Q: What does HSE06 give for Ca₃Ta₂Nb₄O₁₂ (#25) (temperature: 300)?
A: The lattice thermal conductivity along the c axis at 300 K (BTE, HSE06) is 30.13 W/(m K).

Q: What does HSE06 give for MgZnSn3O8 (P63mc) (temperature: 300)?
A: The lattice thermal conductivity along the c axis at 300 K (BTE, HSE06) is 6.84 W/(m K) and the HSE06 isotope effect P = κ_pure/κ_nat − 1 on the lattice thermal conductivity at 300 K is 2.7 %.

Q: What does HSE06 give for UTe₇O₂₄ (#148) (temperature: 300)?
A: The lattice thermal conductivity along the c axis at 300 K (BTE, HSE06) is 35.79 W/(m K).

Task: estimate the HSE06 result for Cs₂HgSnTe₄ (#121) (temperature: 300).
Answer: lattice thermal conductivity along the c axis at 300 K (BTE, HSE06) 0.82 W/(m K)

Q: What does HSE06 give for MgO (temperature: 300, grain: 1)?
A: The lattice thermal conductivity along the c axis at 300 K (BTE, HSE06) is 54.38 W/(m K).
Experimentally, MgO (Fm-3m) has a thermal conductivity of 60 W/(m K) (295 K).

Q: What does HSE06 give for wurtzite BeO (#186) (temperature: 300)?
A: The lattice thermal conductivity along the c axis at 300 K (BTE, HSE06) is 386.29 W/(m K).
In the lab, it shows a thermal conductivity of 272 W/(m K) (ceramic, 300 K, 2% porosity).

Q: What does HSE06 give for ZnBe₄Te₄Se (#160) (temperature: 300)?
A: The lattice thermal conductivity along the c axis at 300 K (BTE, HSE06) is 18.88 W/(m K).

Q: What does HSE06+D3 give for WO₂ (#194) (temperature: 300)?
A: The lattice thermal conductivity along the c axis at 300 K (BTE, HSE06) is 6.35 W/(m K) and the HSE06 isotope effect P = κ_pure/κ_nat − 1 on the lattice thermal conductivity at 300 K is 8.2 %.

Q: What does HSE06 give for ScGaTeO₆ (#102) (temperature: 300)?
A: The lattice thermal conductivity along the c axis at 300 K (BTE, HSE06) is 14.91 W/(m K).

Task: estimate the HSE06 result for MgAl₂SiAs₄ (#121) (temperature: 300).
Answer: lattice thermal conductivity along the c axis at 300 K (BTE, HSE06) 36.10 W/(m K)

Task: estimate the HSE06 result for Zn4H2SCl4 (Cmc21) (temperature: 300).
Answer: lattice thermal conductivity along the c axis at 300 K (BTE, HSE06) 0.76 W/(m K)

Q: What does HSE06 give for TlBaPrSc₂Se₂S₄ (#9) (temperature: 300)?
A: The lattice thermal conductivity along the c axis at 300 K (BTE, HSE06) is 0.56 W/(m K).

Task: estimate the HSE06 result for NbSbO₅ (#9) (temperature: 300).
Answer: lattice thermal conductivity along the c axis at 300 K (BTE, HSE06) 17.31 W/(m K)

Q: What does HSE06 give for SrAgHfTaO₆ (#4) (temperature: 300)?
A: The lattice thermal conductivity along the c axis at 300 K (BTE, HSE06) is 1.81 W/(m K).

Task: estimate the HSE06 result for TaBO4 (I41/amd) (temperature: 300).
Answer: lattice thermal conductivity along the c axis at 300 K (BTE, HSE06) 55.80 W/(m K)

Task: estimate the HSE06 result for Rh₂WO₆ (#162) (temperature: 300).
Answer: lattice thermal conductivity along the c axis at 300 K (BTE, HSE06) 28.72 W/(m K)

Q: What does HSE06 give for Y7O6F9 (Pc) (temperature: 300)?
A: The lattice thermal conductivity along the c axis at 300 K (BTE, HSE06) is 2.48 W/(m K).

Q: What does HSE06 give for CuIn₄Se₆ (#1) (temperature: 300)?
A: The lattice thermal conductivity along the c axis at 300 K (BTE, HSE06) is 0.65 W/(m K).

Task: estimate the HSE06 result for Al₃BN₄ (#31) (temperature: 300, grain: 20).
Answer: lattice thermal conductivity along the c axis at 300 K (BTE, HSE06) 125.85 W/(m K)

Q: What does HSE06 give for Ag₂GeO₃ (#19) (temperature: 300)?
A: The lattice thermal conductivity along the c axis at 300 K (BTE, HSE06) is 1.22 W/(m K).

Q: What does HSE06 give for Tl₂Zn₃Te₄ (#15) (temperature: 300)?
A: The lattice thermal conductivity along the c axis at 300 K (BTE, HSE06) is 0.51 W/(m K).

Q: What does HSE06 give for MgPdF₆ (#148) (temperature: 300)?
A: The lattice thermal conductivity along the c axis at 300 K (BTE, HSE06) is 9.95 W/(m K).

Task: estimate the HSE06 result for Ag₂In₂Te₃Se (#5) (temperature: 300).
Answer: lattice thermal conductivity along the c axis at 300 K (BTE, HSE06) 1.60 W/(m K)

Q: What does HSE06 give for HgZn₂Be₇Te₁₀ (#115) (temperature: 300)?
A: The lattice thermal conductivity along the c axis at 300 K (BTE, HSE06) is 2.93 W/(m K).